Calculated properties

Within G0W0 with spin-orbit coupling, cubic Bi4Au3La3 (space group I-43d) is found to have a calculated band gap of 0.46 eV.
When AlGaO3 (alloy, R-3c) is measured, the band gap is 6.45 eV (film, XPS energy-loss onset). rhombohedral AlGaO3 (space group R32) was studied in r2SCAN+rVV10, where its calculated band gap equals 4.99 eV.
HgZn2Te3 (space group Imm2) was studied in r2SCAN+rVV10, where its calculated band gap equals 0.90 eV.
In the lab, SiO2 (phase not stated) shows a band gap of 9.0 eV (300 K). moganite (SiO2) was studied in hybrid DFT (HSE06), where its calculated band gap equals 7.78 eV.
In experiments on SnCdO3 (R-3), the band gap is 3.07 eV (ilmenite). ilmenite SnCdO3 (space group R-3) was studied in DFT (r2SCAN), where its calculated band gap equals 1.80 eV.
Within DD-RSH-CAM with spin-orbit coupling, monoclinic Ga2BaAs2 (space group P21/c) is found to have a calculated band gap of 1.66 eV.
orthorhombic AlYO3 (space group Pnma) was studied in hybrid DFT (HSE06), where its calculated band gap equals 7.37 eV.
Within DFT (r2SCAN), TeS4O14 (space group P21/c) is found to have a calculated band gap of 4.05 eV.
orthorhombic Bi2TeO6 (space group Cmce) was studied in hybrid DFT (HSE06), where its calculated band gap equals 2.91 eV.
La2MgPdO6 (space group P21/c) was studied in hybrid DFT (HSE06), where its calculated band gap equals 3.47 eV.
In experiments on CdCa2As2 (Cm), the band gap is 1.0 eV (UV/vis absorption). Within hybrid DFT (HSE06), monoclinic CdCa2As2 (space group Cm) is found to have a calculated band gap of 1.42 eV.
monoclinic SnTi12Pb7O32 (space group Cm) (start: r²SCAN) was studied in GW (G0W0 from r2SCAN), where its calculated band gap equals 3.11 eV.
Experimentally, LiGaS2 (Pna21) has a band gap of 3.93 eV (300 K, optical absorption). Within hybrid DFT (HSE06), LiGaS2 (space group Pna21) is found to have a calculated band gap of 4.30 eV.
In the lab, HfSiO4 (amorphous) shows a band gap of 6.0 eV. Within hybrid DFT (HSE06), scheelite-type HfSiO4 (space group I41/a) is found to have a calculated band gap of 6.73 eV.
rhombohedral Sr3B2O6 (space group R-3c) was studied in hybrid DFT (HSE06), where its calculated band gap equals 6.29 eV.
Within hybrid DFT (HSE06), triclinic ZnBaP2O7 (space group P-1) is found to have a calculated band gap of 6.51 eV.
monoclinic Sn2BaBr6 (space group P21/c) was studied in HSE06+D3, where its calculated band gap equals 3.79 eV.
Within HSE06+D3, orthorhombic TaCsB2O6 (space group Pmn21) is found to have a calculated band gap of 5.04 eV.
rhombohedral Ca2NCl (space group R-3m) was studied in hybrid DFT (HSE06), where its calculated band gap equals 3.47 eV.
monoclinic VGaO4 (space group P2/c) was studied in hybrid DFT (HSE06), where its calculated band gap equals 2.92 eV.
tetragonal SnZn2S4 (space group I-4) was studied in DD-r2SCANH with spin-orbit coupling, where its calculated band gap equals 3.01 eV.
In experiments on Na2ZnSe2 (Ibam), the band gap is 2.9 eV (powder, diffuse reflectance). Within r2SCAN+rVV10, Na2ZnSe2 (space group Ibam) is found to have a calculated band gap of 2.55 eV.
Within hybrid DFT (HSE06), orthorhombic AlGaBaS4 (space group Fddd) is found to have a calculated band gap of 4.17 eV.
In experiments on ZrO2 (phase not stated), the band gap is 5.8 eV (gate oxide). Within an optimally tuned hybrid with spin-orbit coupling, orthorhombic ZrO2 (space group Pca21) is found to have a calculated band gap of 5.95 eV.